1. LuCo3B2 [P6/mmm]: r2SCANh Debye temperature 562 K; vs experimental value: Debye temperature 476 K (calorimetric, specific heat)
2. gamma-CuI: r2SCAN0 Debye temperature 177 K; vs experimental value: Debye temperature 181 K (zincblende)
3. LuNiC2 [Amm2]: PBE0 Debye temperature 511 K; vs experimental value: LuNiC2 (monoclinic CDW superstructure, Cm): Debye temperature 500 K (single crystal, calorimetric, low temperature specific heat)
4. HgCr2Se4 [Fd-3m]: HSE06+D3 (remark: D3 may have made this false) Debye temperature 247 K; vs experimental value: Debye temperature 540 K (spinel, high temperature range)
5. LaNiC2 [Amm2]: r2SCANh Debye temperature 496 K; vs experimental value: Debye temperature 450 K (orthorhombic Amm2, ceramic, calorimetric, specific heat)
6. marokite (CaMn2O4): HSEsol Debye temperature 632 K
7. cubic Laves phase HfV2: HSEsol Debye temperature 339 K; vs experimental value: Debye temperature 187 K (Laves phase, calorimetric)
8. skutterudite IrSb3: r2SCAN0 Debye temperature 329 K; vs experimental value: Debye temperature 303 K (skutterudite)
9. spinel FeCr2S4: r2SCANh Debye temperature 421 K; vs experimental value: Debye temperature 250 K (cubic spinel, Moessbauer Debye temperature, Moessbauer spectroscopy)
10. CrP4 [C2/c]: r2SCAN0 Debye temperature 642 K
11. SmPd2Al3 [P6/mmm]: r²SCAN Debye temperature 391 K
12. joegoldsteinite (MnCr2S4): HSEsol Debye temperature 399 K